Computed values

1. Sr₂CaF₆ (P-3m1): HSE06+D3(BJ) calculated largest spacing between adjacent energy levels near the Fermi level 9.291 eV, calculated HOMO-LUMO gap 9.291 eV
2. Mo2AlC MAX phase (P63/mmc), neutral Al vacancy, 32-atom cell: GGA-PBE mean radial displacement of the defect's first coordination shell (positive outward) -0.001 Å, max. displacement of host atoms 0.045 Å
3. monoclinic zirconia (P2₁/c), (001) facet, 7.8 Å film: DFT-LDA IP 7.53 eV
4. InAl₄P₃As₂ (R3m): PET-OMat-S (machine-learned potential) (remark: without LO-TO splitting) maximum zone-center phonon frequency (no LO-TO splitting) 444 cm⁻¹
5. bismuth arsenide (C2/m): GGA-PBEsol shortest interatomic contact 2.635 Å
6. Ni₂GeSi (P2₁), (100) facet, 9.2 Å film: GGA-PBE E_vac − EF 4.58 eV
7. ZrAg (R-3m), neutral Zr monovacancy, 32-atom cell, Zr-rich: r2SCAN meta-GGA formation enthalpy 1.20 eV
8. BaSrTe₂O₆ (Pm): SevenNet-0+D3(BJ) (machine-learned potential) formation enthalpy -2.05 eV per atom
9. PbSn₄Te₅ (I4/mmm), (110) facet, 12.9 Å film: RPBE IP 4.17 eV
10. Sn₃Se₂S₄ (P-1): MACE-MPA-0+D3(BJ) (machine-learned potential) wavenumber of the lowest-lying optical phonon at the Brillouin zone centre (negative if imaginary) 69.10 cm⁻¹
11. InGaZnO4 (R3m), (11-20) surface, 6.7 Å film: PBE0+D4 calculated smallest direct gap 3.852 eV; vs measured: bulk InGaZnO4 (R-3m): band gap 3.5 eV (single crystal)
12. InGa3Al2N6 (Cm), neutral Al vacancy (site 1 of 2), 36-atom cell: HSE06@PBE calculated largest spacing between adjacent energy levels near the Fermi level 0.923 eV, calculated HOMO-LUMO gap 0.432 eV, net spin magnetisation per cell 3 Bohr magnetons, maximum local spin moment 0.230 Bohr magnetons
13. Ag₃In (P-3m1), (10-10) facet, 5.2 Å film: rev-vdW-DF2 (remark: doubtful) DOS within ~0.2 eV of EF 0.367 states/eV per atom
14. Ga₃PAsSb (P3m1), Si substitutional on Ga (next to 1 As and 3 P), 1 in 12: HSE06 hybrid DFT calculated HOMO-LUMO gap 0.000 eV
15. GaInN₂ (P3m1), neutral In monovacancy, 36-atom cell: PBE0@PBE calculated largest spacing between adjacent energy levels near the Fermi level 1.139 eV, calculated HOMO-LUMO gap 1.139 eV, net spin magnetisation per cell 3 Bohr magnetons, maximum local spin moment 0.271 Bohr magnetons; vs measured: In0.5Ga0.5N (alloy, wurtzite, P63mc): band gap 1.75 eV (film, 295 K, optical absorption)
16. HfGeSn₂O₈ (Immm): GGA-PBE density 7.127 g/cm³, average nearest-neighbor distance 1.996 Å, a 6.326 Å, b 6.717 Å, unit-cell parameter c 6.761 Å, mean bond length at the Hf site for 6-fold coordination 2.084 Å
17. ZrNbN₂ (P-6m2), neutral Nb monovacancy, 36-atom cell, from the pure elements: PET-OMat-S (machine-learned potential) formation enthalpy 2.62 eV
18. β-MoSi2 (P6222), neutral H interstitial, 27-atom cell, Si-rich: GGA-PBE formation enthalpy 1.96 eV
19. Ga₅As₄Sb (Imm2): PBE0@PBE calculated smallest direct gap 1.309 eV
20. InAlB₂P₄ (R3m), neutral P monovacancy (next to 1 Al and 3 B), 32-atom cell: GGA-PBE DOS within ~0.4 eV of EF 0.131 states/eV per atom
21. SnSe2, sheet: RPBE+D3 calculated electronic band gap 0.87 eV
22. Hf₂TiNb₂C₂N₃ (Imm2): GGA-PBEsol volume 10.9 A^3/atom
23. LiNbO2 (P63/mmc), (11-20) surface, 4.3 Å film: r2SCAN+D3(BJ)-ATM (remark: doubtful: it includes the strain energy of another functional's geometry) γ_surf 2.57 J/m²
24. Ag2CuSn (Pmn21), (100) surface, 9.5 Å film: GGA-PBEsol calculated electronic band gap 0.00 eV